Computed values

PBEsol predicts that the β-ZrSi (010) surface (5.0 Å film) has a density of states within about 0.2 eV of the Fermi level of 0.513 states/eV per atom.

PBE predicts that the PtNiSi2 (100) surface [Pmn2_1] (5.3 Å film) has a density of states within about 0.2 eV of the Fermi level of 0.465 states/eV per atom.

PBE gives a (0001) film of RhPd2 (about 14 Å thick ({111} on the underlying cubic axes), with Pt for the outermost Pd) a density of states within about 0.2 eV of the Fermi level of 2.014 states/eV per atom, a spin polarisation near the Fermi level of -2.98 % and a largest spin moment on one atom of 0.148 μB.

PBE predicts that the (110) surface of Pt2Mo-type MoNi2 [Immm] (4.2 Å film) has a density of states within about 0.2 eV of the Fermi level of 0.976 states/eV per atom.

PBE predicts that Au4Ag [Immm] has a density of states within about 0.2 eV of the Fermi level of 0.260 states/eV per atom.

WC gives the Cr3Te (110) surface [Fm-3m] (8.3 Å film) (remark: doubtful) a density of states within about 0.2 eV of the Fermi level of 0.872 states/eV per atom, a spin polarisation near the Fermi level of 5.71 % and a largest spin moment on one atom of 1.941 μB.

PBEsol predicts that the ordered Hf0.5Ti0.5Si2 (010) surface [Amm2] (3.6 Å film) has a density of states within about 0.2 eV of the Fermi level of 0.930 states/eV per atom.

PBEsol predicts that RuNiSi2 [P4/mmm] has a density of states within about 0.2 eV of the Fermi level of 0.338 states/eV per atom, a mean Fermi velocity of 4.779 10⁵ m/s, a shear modulus (Hill average) of 81.20 GPa, a Young's modulus (Hill average) of 218.8 GPa, an elastic constant C11 of 352.9 GPa and an elastic constant C12 of 176.9 GPa.

RPBE gives the (010) surface of Zr2CoP [P21/m] (3.6 Å film) a density of states within about 0.2 eV of the Fermi level of 0.996 states/eV per atom.

PBE predicts that V3Mn [Cmmm] has a density of states within about 0.2 eV of the Fermi level of 0.981 states/eV per atom and a mean Fermi velocity of 3.675 10⁵ m/s.

PBEsol predicts that a (110) slab of NiZn (about 8 Å thick, with Hg for the outermost Zn) has a density of states within about 0.2 eV of the Fermi level of 0.587 states/eV per atom.

r2SCAN gives a (0001) slab of Fe3Co2 (about 8 Å thick ({111} on the underlying cubic axes), with Pd for the outermost Co) a density of states within about 0.2 eV of the Fermi level of 0.675 states/eV per atom, a spin polarisation near the Fermi level of -55.54 % and a largest spin moment on one atom of 3.141 μB.

PBEsol predicts that the ordered PdGe0.5Si0.5 (100) surface [Pmn2_1] (3.4 Å film) (remark: doubtful) has a density of states within about 0.2 eV of the Fermi level of 0.290 states/eV per atom.

RPBE predicts that the (10-10) surface of AuCuSn2 [P-3m1] (14.7 Å film) (remark: doubtful) has a density of states within about 0.2 eV of the Fermi level of 0.433 states/eV per atom.

PBEsol predicts that the ZrTiGe2Si2 (100) surface [C2] (10.9 Å film) has a density of states within about 0.2 eV of the Fermi level of 0.494 states/eV per atom.

PBEsol gives O'3-NaNiO2 [C2/m] a density of states within about 0.2 eV of the Fermi level of 0.237 states/eV per atom, a mean Fermi velocity of 1.376 10⁵ m/s and a largest spin moment on one atom of 0.700 μB. Experiment gives it an ordered moment of 1 μB (monoclinic Jahn-Teller distorted layered structure, powder, for Ni, neutron diffraction).

PBEsol predicts that the (111) surface of L12 HfAl3 [Pm-3m] (16.4 Å film) has a density of states within about 0.2 eV of the Fermi level of 0.392 states/eV per atom.

PBEsol gives WC-type MoP a density of states within about 0.2 eV of the Fermi level of 0.407 states/eV per atom and a mean Fermi velocity of 6.026 10⁵ m/s.

PBEsol gives a (001) slab of CaAg (about 14 Å thick, with Ga for the outermost Ag) a density of states within about 0.2 eV of the Fermi level of 0.633 states/eV per atom.

WC predicts that MnCuCdAl [P4mm] has a density of states within about 0.2 eV of the Fermi level of 0.412 states/eV per atom, a mean Fermi velocity of 4.723 10⁵ m/s, a spin polarisation near the Fermi level of -8.36 % and a largest spin moment on one atom of 2.661 μB.

PBEsol gives C40 VSi2 [P6_222] a density of states within about 0.2 eV of the Fermi level of 0.576 states/eV per atom.

vdW-DF predicts that B20 PtGa has a density of states within about 0.2 eV of the Fermi level of 0.227 states/eV per atom.

PBE predicts that a (100) slab of TiSi (about 10 Å thick, with C for the outermost Si) has a density of states within about 0.2 eV of the Fermi level of 0.449 states/eV per atom.

PBE+D3(BJ) gives a 2D sheet of TbLaTe6 [Amm2] (2 layers) (remark: not the ground state; doubtful: the cells may be in different spin or electronic states, so their differences needn't come from the stated change) a density of states within about 0.2 eV of the Fermi level of 0.800 states/eV per atom and a spin polarisation near the Fermi level of -66.23 %.

PBEsol gives a (010) film of Ti2GaSi (about 10 Å thick (on the ordered crystal's own axes), with Cd for the outermost Ga) a density of states within about 0.2 eV of the Fermi level of 0.923 states/eV per atom, a spin polarisation near the Fermi level of -3.54 % and a largest spin moment on one atom of 0.626 μB.

rSCAN gives FeNiAs4 [R-3m] a density of states within about 0.2 eV of the Fermi level of 0.515 states/eV per atom.

PBE gives the (0001) surface of C40 NbSi2 [P6422] (6.6 Å film) a density of states within about 0.2 eV of the Fermi level of 0.935 states/eV per atom.

PBEsol gives the (001) surface of Ru2GaBi [P21] (15.2 Å film) a density of states within about 0.2 eV of the Fermi level of 0.955 states/eV per atom.

PBEsol gives the (11-20) surface of MgPb [R-3m] (8.9 Å film) a density of states within about 0.2 eV of the Fermi level of 0.523 states/eV per atom.

PBEsol gives the bcc Cr (111) surface (4.1 Å film) a density of states within about 0.2 eV of the Fermi level of 0.860 states/eV per atom.

PBEsol predicts that the (10-10) surface of 1T-NiTe2 [P-3m1] (10.0 Å film) (remark: doubtful) has a density of states within about 0.2 eV of the Fermi level of 0.496 states/eV per atom.

PBE predicts that the pyrite PdSe2 (100) surface (12.4 Å film) has a density of states within about 0.2 eV of the Fermi level of 0.465 states/eV per atom.